Simulation summary

| formula | symmetry | system | theory | remark | result | observed |
|---|---|---|---|---|---|---|
| Mo4N3 | Imm2 | dilute Zn solute | r2SCAN | - | heat of solution of Zn 0.99 eV; heat of solution of Zn at saturation 1.16 eV; change of volume by one atom of Zn -0.3 Å³ | - |
| YInO3 | Pnma | - | the study of doping limits (r2SCAN, against HSE06's band edges) | - | n-type doping limit below the conduction-band bottom 0.51 eV | - |
| GdAsTe | Pnma | - | r2SCAN | - | volume 26.0 Å³/atom | volume = 25.32 Å³/atom (153 K, diffraction) |
| Ti3Ta2MoB4 | P2/m | - | r2SCAN | - | theoretical band gap 0.00 eV | - |
| Sr3Pd2Cu | Pnma | (102) surface | r2SCAN | - | surface energy 0.58 J/m2 | - |
| CaCd3S4 | P-43m | - | r2SCAN+rVV10 | - | density 3.98 g/cm³; energy above competing phases 110 meV/atom; cohesive energy 3.41 eV/atom | - |
| AuO | P2_1/c | - | r2SCAN | - | density 11.99 g/cm³; energy above competing phases 11 meV/atom; cohesive energy 3.24 eV/atom | - |
| Zr2TcIn | P4/mmm | - | r2SCAN | - | bulk modulus 131 GPa | - |
| AlAsO4 | P3121 | - | HSE06 | - | theoretical least direct gap 6.34 eV | - |
| post-perovskite NaIrO3 | - | (010) face | r2SCAN+rVV10 | - | surface energy 0.91 J/m2 | - |
| Si53As | F-43m | - | HSE06 | - | energy of formation 0.01 eV/atom | - |
| Na4Ni5O10 | P-1 | neutral missing Na atom, μ_Na at the Na-rich limit | r2SCAN+U | - | defect formation energy 3.01 eV | - |
| Li2Tl2SnTe4 | Ibam | - | r2SCAN+rVV10 | - | density 6.07 g/cm³; energy above competing phases 40 meV/atom; cohesive energy 2.94 eV/atom | - |
| Y3InC | Pm-3m | - | r2SCAN+rVV10 | - | shear modulus 71 GPa; Young's modulus 167 GPa | - |
| Sc4P3Te | R-3m | - | r2SCAN+rVV10 | - | bulk modulus 94 GPa | - |
| calcium indate (CaIn2O4) | Pnma | - | r2SCAN | - | volume 12.6 Å³/atom | - |
| La7MnTa8O8N16 | P1 | (001) face | r2SCAN | - | surface energy 1.50 J/m2 | - |
| Zn2AlO2N | Cc | - | r2SCAN | - | density 5.02 g/cm³; energy above competing phases 12 meV/atom; cohesive energy 4.52 eV/atom | - |
| NiPdSi | P-62m | - | r2SCAN | - | net moment 0.00 μB/atom | - |
| Pt11GaGe24 | P2/m | - | r2SCAN | - | shear modulus 51 GPa; Young's modulus 132 GPa | - |
| Mn2RhTe6 | C2/m | - | r2SCAN+rVV10 | the magnetic order is undecided | largest atomic moment 3.62 μB; magnetisation 0.00 T; size of the spin polarisation at Fermi level 0.00 %; lead of parallel spins over the best other order -2 meV per magnetic atom | - |
| SrCa3Cu | P2_1/m | - | r2SCAN | - | energy of formation 0.00 eV/atom | - |
| BaCa17Ga18Se18S27 | P3m1 | - | HSE06 | - | theoretical band gap with spin-orbit coupling 1.77 eV | - |
| TiSn2O6 | P42/mnm | - | r2SCAN+U | - | energy of formation -2.38 eV/atom | - |
| CeHgV2O8 | I-4m2 | - | HSE06 | - | theoretical least direct gap 3.19 eV | - |
| Sc3AsTe2 | C2/m | - | PBEsol | - | theoretical band gap 0.00 eV | - |
| V2IrC | P6_3/mmc | (10-10) face | r2SCAN | - | work function 4.79 eV | - |
| Hf2Pb | I4/mcm | - | r2SCAN | - | energy of formation -0.03 eV/atom | - |
| orthorhombic Ag3Sn | - | - | PBEsol | - | bulk modulus 101 GPa | - |
| Ag2CdSnTe3S | Cm | interstitial Ni | the study of a defect (r2SCAN+rVV10, against HSE06's band edges) | - | defect's formation energy in mid-gap, under the growth that favours it 2.02 eV; interstitial's formation energy in mid-gap, from its element 1.29 eV | - |
| TiSi2O6 | C2/c | - | HSEsol | - | theoretical band gap 5.35 eV | - |
| post-perovskite CaPtO3 | - | - | r2SCAN | - | energy of formation -1.80 eV/atom | - |